DFT results

According to DFT (r2SCAN), Mn₈Co₅Pd₃ (No. 221) has a volume per atom of 13.0 Å³ per atom.

At the DFT (r2SCAN) level, NaIO4 (P21212) shows a volume per atom of 12.5 Å³ per atom. In experiments on NaIO4 (I41/a), the volume is 14.18 Å³/atom (diffraction).

At the DFT (r2SCAN) level, Hg₃O(SO₄) (No. 8) shows a volume per atom of 17.3 Å³ per atom.

According to vdW-DF-cx, Ba₂SrI₆ (No. 147) has a volume per atom of 40.3 Å³ per atom.

At the DFT-PBE level, lead monoselenide (No. 176) shows a volume per atom of 36.7 Å³ per atom. In the lab, PbSe (Fm-3m) shows a volume of 28.67 Å³/atom (298 K, diffraction).

According to DFT (r2SCAN), MgIr (Pm-3m) has a volume per atom of 14.8 Å³ per atom.

According to hybrid DFT (HSE06), barium sulphate (No. 15) has a volume per atom of 14.5 Å³ per atom. When BaSO4 (Pnma) is measured, the volume is 14.44 Å³/atom (diffraction).

At the DFT (r2SCAN) level, HfVCo2 (Fm-3m) shows a volume per atom of 14.0 Å³ per atom.

At the HSE06+D3 level, Mg₃Fe₂O₄(OH)₄ (No. 164) shows a volume per atom of 9.1 Å³ per atom.

According to r2SCAN+rVV10, RhAsTe (Pmn21) has a volume per atom of 20.4 Å³ per atom.

According to DFT (r2SCAN), thallium(I) uranate (No. 55) has a volume per atom of 18.6 Å³ per atom.

At the DFT (r2SCAN) level, CaCdPb (No. 189) shows a volume per atom of 27.7 Å³ per atom.

At the r2SCAN+rVV10 level, Cs₂ZrAs₂ (No. 72) shows a volume per atom of 39.6 Å³ per atom.

At the DFT-PBE level, Sc₃SiN (No. 221) shows a volume per atom of 16.4 Å³ per atom.

At the DFT-PBE level, lithium hexafluoroplumbate(IV) (No. 162) shows a volume per atom of 12.0 Å³ per atom.

At the r2SCAN+rVV10 level, Tl2HgSb2Te5 (R3m) shows a volume per atom of 34.2 Å³ per atom.

According to DFT (r2SCAN), Zn₂Mn₂TeO₈ (No. 12) has a volume per atom of 11.6 Å³ per atom.

According to DFT (r2SCAN), LiCo₂Mn₃O₈ (No. 8) has a volume per atom of 9.7 Å³ per atom.

At the DFT (r2SCAN) level, SbOF (P212121) shows a volume per atom of 17.4 Å³ per atom. Experimentally, SbOF (Pnma) has a volume of 16.62 Å³/atom (diffraction).

According to r2SCAN+U, MnSn₂O₆ (No. 136) has a volume per atom of 11.1 Å³ per atom.

According to DFT (r2SCAN), potassium tetrafluoroargentate(II) (No. 139) has a volume per atom of 17.5 Å³ per atom. When K2AgF4 (Cmce) is measured, the volume is 17.95 Å³/atom (200 K, diffraction).

According to r2SCAN+rVV10, barium zirconium selenide (No. 36) has a volume per atom of 28.3 Å³ per atom.

According to r2SCAN+rVV10, TlRe₃Te₄Cl₂ (No. 2) has a volume per atom of 27.2 Å³ per atom.

According to DFT-PBE, Ta7GeTe2 (Pmma) has a volume per atom of 20.6 Å³ per atom.

At the DFT (r2SCAN) level, RaAc₂AgO₅ (No. 127) shows a volume per atom of 17.7 Å³ per atom.

At the r2SCAN+rVV10 level, oxovanadium(V) phosphate (No. 5) shows a volume per atom of 10.9 Å³ per atom. In experiments on VO(PO4) (Pnma), the volume is 11.87 Å³/atom (diffraction).

At the r2SCAN+rVV10 level, CoOF (P3m1) shows a volume per atom of 9.9 Å³ per atom.

At the DFT (r2SCAN) level, MnNiSi (No. 216) shows a volume per atom of 13.5 Å³ per atom.

At the DFT (r2SCAN) level, lithium zinc vanadate (No. 24) shows a volume per atom of 11.8 Å³ per atom.

At the DFT (r2SCAN) level, EuFeO₂ (No. 123) shows a volume per atom of 12.9 Å³ per atom.

According to DFT (r2SCAN), BaGd₂Se₄ (No. 227) has a volume per atom of 34.7 Å³ per atom.

According to DFT (r2SCAN), TiNi₈ (No. 139) has a volume per atom of 10.9 Å³ per atom.